Ca3Ag3AsP2 (P3), neutral P vacancy (next to 3 Ag and 6 Ca), 27-atom cell, from the pure elements
functional: DFT-PBE
defect formation enthalpy ΔH_f: 3.20 eV

ordered Zr₀.₅Ti₀.₅ (C2/m, #12)
functional: MACE-MPA-0 (machine-learned potential)
average volume per atom: 20.3 A^3/atom

Fe₂CoPd (P4/mmm, #123), (110) face, 5.8 Å thick layer
functional: DFT-PBE
surface formation energy: 1.95 J/m^2

A15 Ti3Ir (Pm-3n), neutral Ir vacancy, 32-atom cell, Ir-rich
functional: revTPSS
remark: doubtful: it includes the strain energy of another functional's geometry
defect formation enthalpy ΔH_f: 4.95 eV

Cs₂InAlBrCl₅ (I4mm, #107)
functional: DFT-PBEsol
electron effective mass m*: 0.40 mₑ

half-Heusler LuNiSb (F-43m), (110) surface, 8.7 Å film
functional: DFT-PBEsol
average distance from each atom to its closest neighbor: 2.580 angstrom
film thickness t from the outermost nuclear positions: 6.774 angstrom
shortest nearest-neighbor distance: 2.504 angstrom

SnGeSeTe (Pmc2₁, #26), two-dimensional structure, 2-layer stack
functional: HSE06@PBE
calculated minimum direct energy gap: 1.337 eV

B-Ta2O5 (C2/c), (001) surface, 10.7 Å film
functional: HSEsol
calculated minimum direct energy gap: 4.356 eV
expt.: bulk Ta2O5 (Amm2): band gap = 4.0 eV (powder, diffuse reflectance)

SnSb₂Te₄, two-dimensional structure, at an in-plane biaxial strain of +1%
functional: DFT-PBEsol
IP: 4.95 eV

W3MoO12 (P4), Ta substituting for W (site 1 of 3), 1 in 6
functional: DFT-PBEsol
calculated gap between the highest occupied and lowest unoccupied levels: 0.000 eV
calculated largest energy gap near the Fermi level: 0.208 eV

WMoGeSi₃ (Amm2, #38), (010) face, 9.2 Å thick layer
functional: PW91
calculated E_gap: 0.00 eV

ordered Sn₀.₅Ge₀.₅Se₂ (I-4, #82), Ga atom occupying a Sn lattice site, 1 out of 5
functional: PET-OMat-S (machine-learned potential)
substitution energy E_sub: -0.11 eV

HfZrN (Cmmm), (010) surface, 11.5 Å film
functional: DFT-PBE
work function: 3.32 eV

SnBiSbTe₄ (R3m, #160), two-dimensional structure, 2-layer stack
functional: rev-vdW-DF2
calculated E_gap: 0.44 eV

HfSnO₄ (P2/c, #13)
functional: DFT-PBE
average volume per atom: 14.3 A^3/atom

K2Ag2SeTe (P4mm)
functional: DFT-PBE
calculated largest energy gap near the Fermi level: 0.622 eV
calculated gap between the highest occupied and lowest unoccupied levels: 0.622 eV